We ran DFT-r2SCAN on the barium manganese oxide BaMnO2 in P3_121 and found that its volume is 17.3 Å³ per atom. When the ruthenium titanium tantalum oxide RuTiTaO6 in P4_2nm is calculated with SOGGA, the volume is 10.8 Å³ per atom. We ran DFT-PBEsol on Ga2CuPS2 in I-4m2 and found that its volume is 18.9 Å³ per atom. When the tungsten gallium carbide W2GaC in R-3m is calculated with SevenNet-0 (machine-learned potential) (remark: doubtful: it relaxed to a cell whose proportions differ from the given one's by over 8%), the volume is 13.4 Å³ per atom. When the molybdenum carbide MoC in F-43m is calculated with MACE-MPA-0 (machine-learned potential), the volume is 12.7 Å³ per atom. We ran DFT-r2SCAN on the La-Mn compound LaMn2 in Fd-3m (remark: not the ground state) and found that its volume is 21.4 Å³ per atom. We ran DFT-r2SCAN on Ba5B3O9F in Cm and found that its volume is 17.4 Å³ per atom. Measurements on Ba5B3O9F (Pnma) find a volume of 16.12 Å³/atom (293 K, diffraction). We ran DFT (LDA) on the cadmium strontium molybdenum oxide CdSr2MoO5 in Immm and found that its volume is 15.2 Å³ per atom. We ran DFT (LDA) on PtSbS in P2_13 (at 2 GPa) and found that its volume is 18.9 Å³ per atom. When the zirconium scandium carbide ZrScC4 in P6/mmm is calculated with DFT-HSE06, the volume is 8.6 Å³ per atom. When the Mg-Ru-Ga compound MgRuGa in Amm2 is calculated with vdW-DF-cx, the volume is 14.7 Å³ per atom. We ran DFT-r2SCAN on BaSb7O9 in P4/mmm and found that its volume is 16.2 Å³ per atom. When In2SnC in P63/mmc is calculated with DFT (LDA), the volume is 19.0 Å³ per atom. We ran DFT-r2SCAN on KRb3Li4Te4 in Fmm2 and found that its volume is 32.0 Å³ per atom. When the rubidium calcium rhodium fluoride RbCaRhF6 in F-43m is calculated with PET-MAD-S 1.6 (machine-learned potential), the volume is 14.0 Å³ per atom. We ran DFT-r2SCAN on the magnesium palladium boride Mg2Pd6B in Fm-3m (-1.5% uniaxial strain along [110]) and found that its volume is 14.5 Å³ per atom. We ran optPBE-vdW on Sc4RuPd2Zn in R-3m and found that its volume is 18.0 Å³ per atom. When C9H7N3OSe in P-1 is calculated with HSE06+D3, the volume is 10.9 Å³ per atom. We ran DFT-PBEsol on GaZnCo2Pt2Hf2 in P-4m2 (+2.25% uniaxial strain along [110]) and found that its volume is 14.7 Å³ per atom. When matlockite-type BaFI in P4/nmm is calculated with DFT (LDA), the volume is 26.8 Å³ per atom. Measurements on it find a volume of 28.74 Å³/atom (diffraction). We ran DFT-r2SCAN on Sr2GeS4 in P2_1/m and found that its volume is 25.4 Å³ per atom. When the technetium silver fluoride TcAgF6 in R-3 is calculated with DFT-PBEsol (remark: doubtful: two programs disagree under PBEsol), the volume is 14.9 Å³ per atom. We ran MACE-MPA-0 (machine-learned potential) on the strontium magnesium phosphide SrMg2P2 in I4/mmm and found that its volume is 22.6 Å³ per atom. When the vanadium selenide V5Se2 in I4/mmm is calculated with r2SCAN+D3(BJ), the volume is 15.1 Å³ per atom.